DFT results

LuCoSn [Pnma] by DFT-r2SCAN => average volume per atom 19.8 Å³ per atom
Ca$_{2}$MnNi$_{2}$ [C2/m] by DFT-r2SCAN => average volume per atom 19.7 Å³ per atom
Y$_{4}$CuAl$_{3}$ [P4/mmm] by DFT-r2SCAN => average volume per atom 22.8 Å³ per atom
Mg$_{5}$Al [P$\bar{6}$2m] by DFT-r2SCAN => average volume per atom 21.3 Å³ per atom
Mg$_{2}$Zn$_{5}$ [Ibam] by DFT-r2SCAN => average volume per atom 16.2 Å³ per atom
Ag$_{3}$HgVO$_{4}$ [P1] by r2SCAN+U => average volume per atom 15.4 Å³ per atom
Cs$_{3}$H$_{2}$Br [P$\bar{3}$m1] by r2SCAN+rVV10 => average volume per atom 36.2 Å³ per atom
C$_{6}$H$_{9}$N$_{5}$Pd [P$\bar{1}$] by r2SCAN+rVV10 => average volume per atom 9.5 Å³ per atom [experiment: volume = 10.02 Å³/atom (150 K, diffraction)]
Y2Rh5CuB2 [P4/mbm] by DFT-r2SCAN => average volume per atom 14.0 Å³ per atom
calcium zirconium oxide (CaZrO$_{3}$) [Pbam] by DFT-r2SCAN => average volume per atom 13.1 Å³ per atom [experiment: CaZrO3 (Pm-3m): volume = 12.99 Å³/atom (diffraction)]
CaY$_{2}$Ga$_{2}$ [P4/mbm] by DFT-r2SCAN => average volume per atom 25.8 Å³ per atom
CuCrTiS$_{4}$ [Cm] by DFT-r2SCAN => average volume per atom 16.8 Å³ per atom